Computed values

Q: What does PET-OMat-S (machine-learned potential) give for chalcopyrite LiInTe2 (+2.4% biaxial (110) strain at constant perpendicular cell length)?
A: The strain energy per atom is 6.404 meV atom⁻¹ and the mean in-plane stress σ∥ (positive = tensile) is 1.202 GPa.

Q: What does HSE06 give for intermetallic MgRuGa in No. 47?
A: The polycrystalline transverse sound velocity is 3.056 km s⁻¹ and the elastic-constant Debye temperature TD is 387.4 K.

Task: estimate the HSE06 result for intermetallic RuIrGa2 in No. 225.
Answer: DOS near EF (about ±0.2 eV) 0.190 states/eV per atom

Q: What does rVV10 give for MnAsSe4 in No. 2?
A: The DOS near EF (about ±0.4 eV) is 0.422 states/eV per atom, the spin polarization near the Fermi level is 14.12 % and the maximum site-projected spin moment is 2.777 Bohr magnetons.

Task: estimate the r2SCAN result for the cesium yttrium selenide CsYSe2 in No. 160.
Answer: cell volume per atom 32.7 Å³/atom

Task: estimate the r²SCAN+SOC result for HfTa2VC2 in Pm (on the lattice of TiTa2VC2).
Answer: DOS near EF (about ±0.2 eV) 0.338 states/eV per atom

Q: What does PBEsol give for SnC in Imm2 (on the lattice of GeC)?
A: The minimum optical phonon frequency ω_min at the Γ point (imaginary modes negative) is -53.35 cm⁻¹.

Task: estimate the WC result for InGaPBi in No. 156 (remark: without LO-TO splitting).
Answer: top zone-centre optical mode 323 cm⁻¹

Q: What does PBEsol give for the indium gallium aluminum nitride InGaAlN3 in No. 156 (remark: doubtful)?
A: The one-third of the trace of the high-frequency dielectric tensor is 6.798, the isotropic average of the lattice thermal conductivity tensor at room temperature is 62.17 W/(m K), the κL perpendicular to c at room temperature is 73.63 W/(m K), the c-axis lattice thermal conductivity at room temperature is 39.24 W/(m K), the isotropic average of the lattice thermal conductivity tensor at room temperature in the absence of isotopic disorder is 63.73 W/(m K) and the direction-averaged n(0) is 2.607.

Task: estimate the PET-OMAD-S (machine-learned potential) result for Cd2MgS2Te in No. 44.
Answer: heat of formation -0.72 eV per atom

Task: estimate the PBEsol result for CuInSiS4 in No. 82 ((001) in-plane biaxial strain of +1%).
Answer: minimum optical phonon frequency ω_min at the Γ point (imaginary modes negative) 83.28 cm⁻¹, one-third of the trace of the high-frequency dielectric tensor 7.247 and direction-averaged n(0) 2.692

Task: estimate the GW (G0W0 from HSE06) result for the potassium silver titanium selenide KAg3TiSe4 in No. 215.
Answer: theoretical Eg (direct) 3.231 eV

Q: What does DD-RSH-CAM give for Sn2SiN4 in No. 11?
A: The theoretical bandgap energy is 3.01 eV.

Q: What does r2SCAN give for Be2Hg4TeSe5 in Cm (-4.5% biaxial strain in the (001) plane, other dimensions held)?
A: The minimum optical phonon frequency ω_min at the Γ point (imaginary modes negative) is 20.34 cm⁻¹.

Task: estimate the PBEsol result for MnP-type WP in Pnma (-1% uniaxial strain along [100]).
Answer: DOS near EF (about ±0.2 eV) 0.400 states/eV per atom, strain energy per atom 1.207 meV atom⁻¹ and uniaxial tensile stress (negative in compression) -2.835 GPa

Task: estimate the PBEsol result for the magnesium mercury sulfide MgHgS2 in No. 160 (pressurized to 1 GPa) (remark: without LO-TO splitting).
Answer: top zone-centre optical mode 340 cm⁻¹

Task: estimate the LAK result for the barium palladium aluminum silicide BaPdAlSi2 in No. 107.
Answer: cell volume per atom 21.4 Å³/atom

Task: estimate the AM05 result for In3PSb2 in No. 44 (remark: without LO-TO splitting).
Answer: top zone-centre optical mode 297 cm⁻¹

Q: What does HSE06 give for intermetallic MoNi3 in No. 194?
A: The incompressibility is 250 GPa.

Q: What does PBEsol give for B-Ta2O5 in C2/c (at 3 GPa)?
A: The cell volume per atom is 11.7 Å³/atom.
When Ta2O5 (Pmmm) at ambient pressure is measured, the volume is 12.73 Å³/atom (diffraction).

Q: What does r2SCAN give for Ca2Ti2SnSiO10 in No. 5?
A: The frequency of the highest optical mode at Γ in the computed cell is 929.2 cm⁻¹.

Task: estimate the HSE06 result for Ag4H3F in I4/mmm.
Answer: cell volume per atom 12.5 Å³/atom

Task: estimate the rev-vdW-DF2 result for the indium sulfide InS in No. 216.
Answer: heat of formation -0.33 eV per atom
As measured, InS (Pnnm) has a formation enthalpy of -138.1 kJ/mol, or -0.7157 eV/atom (298.15 K).

Task: estimate the HSE06 result for ScSeF in No. 63.
Answer: hole conductivity effective mass (directional harmonic mean) 0.477 mₑ

Q: What does HSE06 give for InGaPAs in No. 160?
A: The cell volume per atom is 24.3 Å³/atom.

Task: estimate the PBEsol result for intermetallic Hf3Ru2Au in No. 123 (lattice fixed to that of Hf3Ru2Cu) (remark: without LO-TO splitting).
Answer: top zone-centre optical mode 212 cm⁻¹

Q: What does r2SCAN give for the lead hafnium tin oxide Pb2HfSnO6 in No. 146?
A: The heat of formation is -2.15 eV per atom.

Q: What does PBEsol give for intermetallic Mo2RhAl in No. 47?
A: The heat of formation is -0.24 eV per atom.

Q: What does r2SCAN give for Cd6HgS6Se in R3m?
A: The heat of formation is -0.73 eV per atom.

Q: What does PET-OMat-S (machine-learned potential) give for Ni3AuSn2 in P-3m1?
A: The incompressibility is 132 GPa.

Q: What does r2SCAN give for the barium copper germanide BaCuGe3 in No. 42?
A: The lattice constant c is 10.20 Å, the density ρ is 6.563 g/cm³, the average nearest-neighbor distance is 2.709 Å and the average distance between Cu and its 5 nearest neighbours is 2.535 Å.

Task: estimate the r2SCAN result for the strontium aluminum gallium telluride SrAlGaTe4 in No. 23.
Answer: εs 12.1